First-principles data

We ran MS0 on Sc6Zn2O [Fm-3m] and found that its volume is 18.9 Å³/atom.
We ran HSE06 on RhNa2O2F [P-3m1] and found that its volume is 11.1 Å³/atom.
When Tl2CdZnF6 [Fm-3m] (on the lattice of Cs2CdZnF6) is calculated with DD-RSH-CAM, the calculated smallest direct gap is 6.799 eV.
We ran PET-MAD-S 1.6 (machine-learned potential) on HfTiNb8 [Cmmm] and found that its formation energy is 0.03 eV/atom.
When CdRh2Sn [Fm-3m] is calculated with PET-OMAD-S (machine-learned potential), the volume is 16.0 Å³/atom.
We ran PET-MAD-S 1.6 (machine-learned potential) on Ti6Zr3CN2 [C2/m] (under biaxial strain of +2.4% in the (001) plane) and found that its volume is 15.8 Å³/atom.
When Ga2SrGe2O8 [P-3] is calculated with HSE06, the calculated band gap is 4.90 eV.
When GaHg2CsSe4 [I222] is calculated with HSE06, the calculated band gap is 2.33 eV.
When SiS2 [P3_221] (under an applied pressure of 1.5 GPa) is calculated with LDA, the volume is 19.5 Å³/atom. Measurements on SiS2 (I-42d) at ambient pressure find a volume of 21.34 Å³/atom (diffraction).
We ran BEEF-vdW on VTi2Si2 [P4/mbm] (ε_[110] = +1%, uniaxial) and found that its volume is 14.6 Å³/atom.
When α-SnS (uniaxial ε_[010] = -2.25%, ε_⊥ = 0) is calculated with B3PW91, the calculated smallest direct gap is 2.159 eV. In experiments on unstrained SnS (orthorhombic layered Pmcn, Pnma), the smallest direct gap is 1.29 eV (300 K, polarised photoluminescence).
We ran LDA on La4Se3SCl4 [Pm] (remark: doubtful: it includes the strain energy of another functional's geometry) and found that its energy of mixing from LaSeCl and LaSCl in the Pnma structure is 2.936 meV/atom.